Calculations on Rh₅Sn₃ in Cmmm with rev-vdW-DF2 (remark: doubtful: it includes the strain energy of another functional's geometry) yield an E_f of -0.40 eV per atom.
With HSE, we obtain for AgCuRb₂Se₄Zn₂ in C2/m a highest Γ-point phonon frequency of the simulation cell of 302.6 cm^-1.
With r²SCAN, we obtain for Cd₂Se₃Zn in I4̄m2 (under 6 GPa) a Tr(κL)/3 at 300 K of 2.126 W m-1 K-1, a κL (⊥ c, 300 K) of 2.493 W m-1 K-1 and an average lattice thermal conductivity of the isotopically pure crystal at 300 K of 2.146 W m-1 K-1. When Cd2Se3Zn (alloy, P63mc) at ambient pressure is measured, the thermal conductivity is 2.449 W/(m K) (295 K, photopyroelectric diffusivity and effusivity).
Calculations on BaO₂S₄Sr₅ in Cm with GGA-PBEsol yield an orientationally averaged electronic relative permittivity εr,∞ of 4.769 and a directionally averaged long-wavelength refractive index of 2.184.
With HSE, we obtain for BaHfRuAs2 in I-4m2 (remark: doubtful: it includes the strain energy of another functional's geometry) an E_f of -0.98 eV per atom.
With GGA-PBEsol, we obtain for CuHfO₃ in R3c a mean atomic volume of 11.2 Å³/atom.
With MGGAC, we obtain for RhPTe in P213 a me* of 1.57 m0.
With ωB97X, we obtain for Ba₃Hf₂Se₈Sr in C2 a calculated electronic band gap of 7.86 eV.
Calculations on LiSbS2 in Pnma with SevenNet-0+D3(BJ) (machine-learned potential) (remark: without LO-TO splitting) yield a highest phonon wavenumber at q = 0 (without LO–TO splitting) of 372 cm^-1.
With r²SCAN, we obtain for As₂Ga₃P in Imm2 (remark: without LO-TO splitting) a highest phonon wavenumber at q = 0 (without LO–TO splitting) of 360 cm^-1.
With GGA-PBEsol, we obtain for La3HfSc2Ga6 in Cmmm (remark: doubtful: it relaxed to a cell whose proportions differ from the given one's by over 8%) a DOS within ~0.4 eV of EF of 0.644 states/eV per atom, a highest Γ-point phonon frequency of the simulation cell of 232.0 cm^-1 and an E_mix (ref. LaScGa₂ and LaHfGa₂, both P4/mmm) of -2.471 meV/atom.
With r²SCAN, we obtain for AlB4N5 in Imm2 a calculated direct band gap of 3.910 eV.